Q: What does PBEsol give for cubic Cu1 Sc1 Sn1 in F-43m, cubic?
A: The incompressibility is 95 GPa.

Task: estimate the MACE-MPA-0 (machine-learned potential) result for tetragonal Mg1 Sb2 in I4/mcm, tetragonal.
Answer: formation energy per atom 0.0 eV per atom

Q: What does PBEsol give for magnesia (MgO) (under +3% shear between [001] and [110])?
A: The hole effective mass mh* harmonically averaged over directions is 0.866 m_0, the Voigt–Reuss–Hill shear modulus is 124.6 GPa, the aggregate Young's modulus Y (VRH) is 295.9 GPa, the ΔE vs. the undeformed cell is 3.789 meV per atom and the shear stress τ is 4.326 GPa.
In experiments on unstrained MgO (Fm-3m), the shear modulus is 131 GPa and the Young's modulus is 310 GPa (ceramic, typical value).

Task: estimate the vdW-DF-C09 result for Ca3SiN in Pm-3m.
Answer: DOS near EF (about ±0.2 eV) 0.752 states/eV per atom

Q: What does LDA give for white tin (tin) (at 2 gigapascals)?
A: The V/N is 26 Å3/atom.
Measurements on Sn (I41/amd) at ambient pressure find a volume of 27.05 Å³/atom (diffraction).

Task: estimate the PBEsol result for cubic Fe1 Sb1 V1 in F-43m, cubic (at 4 gigapascals).
Answer: cell length a 5.682 Å, ρ 8.277 g/cc, average distance from each atom to its closest neighbor 2.460 Å, minimum first-shell distance around Fe 2.460 Å, maximum first-shell bond length around iron 2.460 Å and dilatation ΔV/V -2.112 %
When Fe1 Sb1 V1 (half-Heusler, F-43m) at ambient pressure is measured, a = 5.83 Å.

Task: estimate the MS2 result for CsCl-type LiHg.
Answer: DOS near EF (about ±0.2 eV) 0.290 states/eV per atom and avg. Fermi velocity vF 12.08 10⁵ m/s

Task: estimate the PBEsol on HSE06 bands with spin–orbit coupling result for rocksalt calcium sulphide in Fm-3m, cubic (at 1 gigapascals).
Answer: 300 K electron mobility averaged over x, y and z 86.72 cm²/Vs and one-third of the trace of the hole mobility tensor at room temperature 37.56 cm²/Vs

Q: What does PET-OMAD-S (machine-learned potential) give for rutile-type silicon dioxide (+2% axial strain along [100] at fixed cross-section)?
A: The ΔE vs. the undeformed cell is 3.969 meV per atom and the uniaxial stress σ (positive in tension) is 8.003 GPa.

Task: estimate the PBEsol result for cubic lithium iodide (LiI) in Fm-3m, cubic (+2% axial strain along [001] at fixed cross-section).
Answer: ΔE vs. the undeformed cell 1.146 meV per atom and uniaxial stress σ (positive in tension) 0.771 GPa

Q: What does MACE-MPA-0 (machine-learned potential) give for cubic ReO3 in Pm-3m (at 5 GPa)?
A: The V/N is 13 Å3/atom.
Measurements on ReO3 (Pm-3m) at ambient pressure find a volume of 13.02 Å³/atom (diffraction).

Task: estimate the PBEsol result for TiAl3-type TaGa3 (+1.2% (001) biaxial strain) (remark: doubtful).
Answer: product of resistivity and electron mean free path along the c direction 30.96 10⁻¹⁶ Ω m²

Q: What does PBEsol give for tetragonal N1 Ta1 V1 in P4/nmm, tetragonal?
A: The formation energy per atom is -1.0 eV per atom.

Q: What does LDA give for Heusler YCu2In?
A: The V/N is 17 Å3/atom.
Experimentally, it has a volume of 17.98 Å³/atom (diffraction).

Q: What does AM05 give for wurtzite CdSe in P63mc (at 1.5 GPa)?
A: The V/N is 28 Å3/atom.
In experiments on CdSe (P63mc) at ambient pressure, the volume is 28.05 Å³/atom (diffraction).

Task: estimate the PBEsol result for Cu2RhAg in P3m1.
Answer: DOS near EF (about ±0.2 eV) 0.757 states/eV per atom, avg. Fermi velocity vF 3.844 10⁵ m/s, Voigt–Reuss–Hill shear modulus 59.63 GPa, aggregate Young's modulus Y (VRH) 160.8 GPa, single-crystal elastic constant C11 282.9 GPa and single-crystal elastic constant C12 151.7 GPa

Task: estimate the PBEsol result for trigonal Al2 C2 Hf1 Ta3 in P3m1, trigonal.
Answer: single-crystal elastic constant C33 322.7 GPa, single-crystal elastic constant C44 149.4 GPa, VRH Poisson's ratio 0.225, longitudinal sound speed in the polycrystalline material 5.636 km s⁻¹, polycrystalline transverse sound velocity 3.358 km s⁻¹ and Debye temperature ΘD from the average sound velocity 453.3 K

Task: estimate the r2SCAN result for trigonal As1 In1 N1 Y1 in P3m1, trigonal.
Answer: me* 0.19 m_0

Q: What does LDA give for rock-salt LiBr in Fm-3m?
A: The V/N is 19 Å3/atom.
As measured, LiBr (Fm-3m) has a volume of 20.81 Å³/atom (diffraction).

Q: What does PBEsol give for SrHgO2 in R-3m (on the lattice of BaHgO2)?
A: The softest optical mode frequency at q = 0 (negative if unstable) is 71.08 cm^-1, the average electronic part of the relative permittivity is 3.532, the long-wavelength index of refraction (isotropic average) is 1.879 and the birefringence (ne − no) is 0.313.

Task: estimate the PBEsol result for Zr2RuB in P63/mmc (remark: without LO-TO splitting).
Answer: highest Γ-point phonon frequency 518 cm^-1

Task: estimate the r2SCAN result for AlB2-type niobium diboride in P6/mmm, hexagonal.
Answer: DOS near EF (about ±0.2 eV) 0.327 states/eV per atom, avg. Fermi velocity vF 8.561 10⁵ m/s, direction-averaged Drude plasma frequency 8.629 eV, intraband plasma frequency ωp (E ∥ ab) 8.495 eV, intraband plasma frequency ωp (E ∥ c) 8.890 eV and (ρλ)_avg over directions 6.031 10⁻¹⁶ Ω m²

Q: What does LDA give for AlB2-type VB2 in P6/mmm?
A: The resistivity–mean free path product in the basal plane is 7.474 10⁻¹⁶ Ω m² and the product of resistivity and electron mean free path along the c direction is 6.192 10⁻¹⁶ Ω m².

Q: What does GLLB-SC give for trigonal zinc silicon nitride (ZnSiN2) in P3m1, trigonal ((10-10) biaxial strain, ε∥ = +2%, ε⊥ = 0)?
A: The calculated smallest direct gap is 1.635 eV.

Q: What does rigid-ion Morse (force field) give for delafossite cuprous aluminate in R-3m, rhombohedral (-0.5% (0001) biaxial strain) (remark: without LO-TO splitting)?
A: The highest Γ-point phonon frequency is 950 cm^-1.
In experiments on unstrained CuAlO2 (rhombohedral delafossite, R-3m), the highest zone-centre phonon is 767.2 cm⁻¹ (Raman spectroscopy).

Q: What does MACE-MPA-0 (machine-learned potential) give for trigonal Al3 Pt2 in P-3m1, trigonal (+1.5% (0001) biaxial strain)?
A: The V/N is 16 Å3/atom.

Q: What does r2SCAN give for tetragonal ordered AlAs0.5Sb0.5 in P-4m2, tetragonal ((001) biaxial strain, ε∥ = +1.5%, ε⊥ = 0)?
A: The me* is 0.16 m_0.

Q: What does AM05 give for rhombohedral ordered Sc0.5Al0.5N in R-3m, rhombohedral (-2.4% (0001) biaxial strain)?
A: The V/N is 9 Å3/atom.

Task: estimate the PET-OMAD-S (machine-learned potential) result for WRuSi in F-43m.
Answer: Voigt–Reuss–Hill shear modulus 62.68 GPa, aggregate Young's modulus Y (VRH) 172.7 GPa, single-crystal elastic constant C11 295.6 GPa, single-crystal elastic constant C12 205.4 GPa, single-crystal elastic constant C44 78.17 GPa and VRH Poisson's ratio 0.378

Q: What does PBE0 give for epsilon-iron monosilicide (at 8 gigapascals) (remark: doubtful)?
A: The calculated energy band gap is 1.8 eV.
In the lab, FeSi (cubic, P213) at ambient pressure shows a band gap of 0.06 eV (approximate, below 100 K; gap closes at higher temperature).

Task: estimate the PET-OMat-S+D3(BJ) (machine-learned potential) result for trigonal Be1 S3 Zn2 in P3m1, trigonal.
Answer: V/N 18 Å3/atom

Q: What does PBE give for hcp elemental silver in P6_3/mmc, hexagonal (remark: without LO-TO splitting)?
A: The highest Γ-point phonon frequency is 157 cm^-1.